Simulation summary

compound; symmetry; method; calculated bandgap energy [eV]; experiment
AsLiSiTe; Pca2_1, orthorhombic; HSE06; 2.0; -
CoCuZn2Sb2; I-42d; r²SCAN+rVV10; 0.0; -
BiF8Ga; C2/m, monoclinic; HSE06+D3; 3.8; -
Al2C3Ti4; R-3m, rhombohedral; r2SCAN; 0.0; -
zinc cyanamide; P4_122, tetragonal; HSE06; 3.5; ZnCN2 (I-42d): band gap = 4.32 eV (indirect gap)
MgO6Ti3; R3, rhombohedral; HSE06; 0.6; -
IrTe3; Im-3, cubic; r²SCAN+rVV10; 0.0; -
N6TiZn3Zr2; P31m, trigonal; HSE06; 2.9; -
AlSbO4; I41md; HSE06; 3.6; -
Co2GeNaO8Pt; C2/m, monoclinic; r2SCAN; 0.0; -
O6Ra4Ti; R-3c, rhombohedral; HSE06; 3.5; -
CoRu3; P6_3/mmc, hexagonal; r2SCAN; 0.0; -
LiSbSr; P6_3/mmc, hexagonal; HSE06; 1.4; -
Cs9Fe2K3O24W4; P-3m1, trigonal; r²SCAN+U; 2.2; -
β-bismuth(III) oxide; -; HSE06; 2.5; band gap = 2.58 eV (β, indirect)
Ag2CdGeSe4; P-42m; HSE06 with spin-orbit coupling; 0.7; -